Formula, Space group, System, experiment, Functional, Remark, Result
rutile IrO2, -, uniaxial strain ε = +2% along [100], -, r2SCAN meta-GGA, -, average DOS within approximately ±0.2 eV of the Fermi level 0.483 states/eV per atom; strain energy 1.392 meV per atom; stress along the uniaxial loading direction (positive for tension) 2.161 GPa
monoclinic Zn3Ag5Al4, "Cm, no. 8", -, -, PBEsol+D3(BJ), doubtful: it includes the strain energy of another functional's geometry, E_form -0.1 eV atom⁻¹
trigonal SrCaNI, "P-3m1, no. 164", -, -, GGA-PBEsol, without LO-TO splitting, maximum zone-center phonon frequency (no LO-TO splitting) 438 cm^-1
triclinic SiGeN2O, "P1, no. 1", ε_biax = +0.75% in the (001) plane, -, r2SCAN meta-GGA, -, strain energy 1.055 meV per atom; ⟨σ∥⟩ (tension positive) 1.851 GPa
triclinic TlHSe, "P-1, no. 2", -, -, r2SCAN+D3(BJ)+SOC, -, effective mass of electrons 0.23 m_e
BiAlO2S, P4mm, -, -, HSE06+BSE, -, n(589 nm) with excitonic effects 2.773
Fr2CsAgF6, Fm-3m, -, -, HSE06 hybrid DFT, -, E_form -2.0 eV atom⁻¹
tetragonal K2Te, "P4/nmm, no. 129", -, K2Te (Fm-3m): volume 46.50 Å³/atom (diffraction), SevenNet-l3i5 (machine-learned potential), -, cell volume per atom 42 Å3/atom
tetragonal K2Na2Cd4Bi3As, "I4mm, no. 107", -, -, LAK, doubtful: it includes the strain energy of another functional's geometry, excess enthalpy over a mechanical mixture of P4mm KNaCd2Bi2 and P4mm KNaCd2As2 18.18 meV per atom
tetragonal TaVNi2Al2, "P-4m2, no. 115", -, -, vdW-DF3-opt2, -, lowest zone-center optical phonon frequency (negative if imaginary) 135.4 cm^-1
trigonal Sc2HfIr2, "P-3m1, no. 164", uniaxial strain ε = +2.25% along [11-20], -, rev-vdW-DF2, -, average DOS within approximately ±0.2 eV of the Fermi level 0.598 states/eV per atom
tetragonal Pd2AuCu, "P4/mmm, no. 123", -, -, PBEsol+DMFT, -, largest paramagnetic-state d-shell local moment at long times 0.043 Bohr magnetons; largest equal-time local magnetic moment of any d shell 0.620 Bohr magnetons; ratio of the quasiparticle effective mass to the band mass 1.055